First-principles data

Q: What does PBEsol give for Al5 Ga1 P2 Sb4 [Cm]?
A: The shortest distance from Al to its first shell of neighbours is 2.443 Å and the longest distance from Al to its first shell of neighbours is 2.678 Å.

Q: What does PBE give for an atomically thin sheet of molybdenum disulfide (MoS₂) (in-plane strain: -1%, biaxial)?
A: The work function is 5.73 eV.

Task: estimate the PW91 result for I1 P1 Ta1 [P-6m2] (remark: doubtful: it includes the strain energy of another functional's geometry).
Answer: formation energy -0.20 eV per atom

Task: estimate the SevenNet-l3i5+D3(BJ) (machine-learned potential) result for As3 In7 N1 P3 [Imm2] ((001) plane strained biaxially by +1.5%).
Answer: volume 25.2 Å³ per atom

Task: estimate the GW (G0W0@PBE) result for indium phosphide (InP).
Answer: calculated band gap 0.89 eV
As measured, it has a band gap of 1.42 eV (zincblende).

Task: estimate the HSE06@PBE result for Hf3ZrO8 [Cmmm].
Answer: calculated band gap 5.38 eV

Task: estimate the GW (G0W0@PBE) result for B1 N2 Sc1 [R3m].
Answer: calculated band gap 3.54 eV

Task: estimate the PBE result for LaNiRhGe₂ (lanthanum nickel rhodium germanide) [P4/nmm].
Answer: largest spin moment on one atom 0.000 μB